Simulation summary

r2SCAN+U gives Cs2FeO3 (Cmcm) a magnetic moment of 0.0 Bohr magnetons per atom. r²SCAN predicts that Ba2CeO4 (Imma) has a modulus of rigidity of 22 GPa and a Young's modulus (Y) of 61 GPa. r2SCAN+rVV10 gives InNbI6 (R-3) a formation energy per atom of -0.5 eV per atom. GGA-PBE gives Cr2O2(BO3) (C2/c) a crystallographic density Dx of 4.44 g cm⁻³, an E_compound − E_competing phases of 12 meV per atom, a crystal binding energy relative to isolated atoms of 5.82 eV per atom and a DOS at EF of 0.38 per eV per atom. r²SCAN predicts that Ti3AuH3 (Pm-3n) has a crystallographic density Dx of 7.80 g cm⁻³, an E_compound − E_competing phases of -1 meV per atom, a crystal binding energy relative to isolated atoms of 4.01 eV per atom and a DOS at EF of 0.34 per eV per atom. r²SCAN predicts that K2NaMnF6 (I4/mmm) (remark: the magnetic order is undecided) has a magnetic moment of 0.4 Bohr magnetons per atom. GGA-PBE gives Ba(BF4)F (Pmn21) a mean atomic volume of 14 Å³ per atom. HSE gives LiBaP3O9 (R3) a calculated direct band gap of 7.34 eV. GGA-PBE gives h-zirconium ruthenium phosphide (P-62m) a crystallographic density Dx of 8.04 g cm⁻³, an E_compound − E_competing phases of 15 meV per atom, a crystal binding energy relative to isolated atoms of 6.61 eV per atom and a DOS at EF of 0.78 per eV per atom. r²SCAN predicts that Pt2NiSi (Fmmm) has a mean atomic volume of 13 Å³ per atom. GGA-PBE gives PbMgSiO4 (Cc) a crystallographic density Dx of 5.09 g cm⁻³, an E_compound − E_competing phases of 5 meV per atom and a crystal binding energy relative to isolated atoms of 5.40 eV per atom. r2SCAN+rVV10 predicts that Cs3Mo2I9 (R3m) has a mean atomic volume of 41 Å³ per atom. In the lab, Cs3Mo2I9 (P63/mmc) shows a volume of 40.18 Å³/atom (diffraction).